When WZr2SiGe (space group Pmc21, orthorhombic) (periodic 2/2 multilayer) is calculated with r²SCAN, the calculated band-gap energy is 0.00 eV. We ran PBEsol+DMFT on AgPd2Fe (space group P4/mmm, tetragonal) and found that its calculated band-gap energy is 0.00 eV. When Nb2GaScO8 (space group P2, monoclinic) (periodic 1/1 multilayer) is calculated with r²SCANh, the calculated band-gap energy is 4.46 eV. We ran HSE03+SOC on SnAuCu (space group I4/mmm, tetragonal) and found that its calculated band-gap energy is 0.00 eV. When Ba2CuAgSb2 (space group P-3m1) (2 + 2 superlattice) is calculated with LDA, the calculated band-gap energy is 0.00 eV. When a sheet of Po2Bi2S is calculated with HSE06+D3, the calculated band-gap energy is 1.07 eV. When InSb (space group P4/nmm, tetragonal) is calculated with BEEF-vdW, the calculated band-gap energy is 0.00 eV. Measurements on InSb (zincblende, F-43m) find a band gap of 0.18 eV (298 K). We ran WC on Ag2Ga (space group Cmcm) and found that its calculated band-gap energy is 0.00 eV. We ran LDA on AlOs4 (space group I4/m, tetragonal) and found that its calculated band-gap energy is 0.00 eV. We ran HSE06 on K2ZrTiO6 (space group P2/m) (2 + 2 superlattice) and found that its calculated band-gap energy is 3.15 eV. We ran PBEsol on Pb3Sn3S2Te4 (space group Pm, monoclinic) and found that its calculated band-gap energy is 0.00 eV. When AgCuY2O4 (space group P-6m2, hexagonal) (periodic 1/1 multilayer) is calculated with DD-r²SCANH, the calculated band-gap energy is 3.94 eV. We ran BEEF-vdW on CoNbGe (space group Pnma, orthorhombic) and found that its calculated band-gap energy is 0.00 eV. We ran PBEsol on MgZnO2 (space group P3m1) (2 + 2 superlattice) and found that its calculated band-gap energy is 1.54 eV. Experimentally, MgZnO2 (alloy, P63mc) has a band gap of 4.5 eV (film). We ran BLYP on In2ZnGeAs2P2 (space group P-421m, tetragonal) (periodic 2/2 multilayer) and found that its calculated band-gap energy is 0.29 eV. We ran PBEsol+D3(BJ) on CsSbTe2 (space group R3m) and found that its calculated band-gap energy is 0.62 eV.